How well do first-principles methods describe YGa (Cmcm)?

Volume. Calculations give 24.02 Å³/atom with PBE0, 23.29 Å³/atom with PBE+D3, 24.09 Å³/atom with HSE06 hybrid DFT, 24.1 Å³/atom with PET-OMat (a learned potential that was trained on PBE), at its own relaxed structure and not DFT's, 24.15 Å³/atom with BEEF-vdW, 23.91 Å³/atom with r2SCAN+SOC, 24.14 Å³/atom with SevenNet-0 (machine-learned potential), 22.41 Å³/atom with DFT-LDA, 24.63 Å³/atom with revPBE, 24.12 Å³/atom with DFT (PBE), 23.16 Å³/atom with DFT (PBEsol), 24.09 Å³/atom with MACE-MPA-0 (machine-learned potential), 23.63 Å³/atom with MS2 and 23.9 Å³/atom with r2SCAN meta-GGA. Measurements give 23.79 Å³/atom (diffraction).

Formation energy. Calculations give -0.673 eV/atom with DFT (PBE), -0.712 eV/atom with DFT-LDA, -0.652 eV/atom with BEEF-vdW, -0.772 eV/atom with HSE06 hybrid DFT, -0.779 eV/atom with r2SCAN+D3, -0.718 eV/atom with MS2, -0.798 eV/atom with r2SCAN0, -0.685 eV/atom with MACE-MPA-0 (machine-learned potential), -0.752 eV/atom with PBE0, -0.766 eV/atom with r2SCAN meta-GGA, -0.7 eV/atom with DFT (PBEsol), -0.746 eV/atom with B3LYP, -0.696 eV/atom with vdW-DF3-opt2 and -0.781 eV/atom with PET-MAD-S 1.6 (machine-learned potential). In the lab it is -140 kJ/mol, or -0.74 eV/atom (formation enthalpy, powder, high-temperature direct synthesis calorimetry).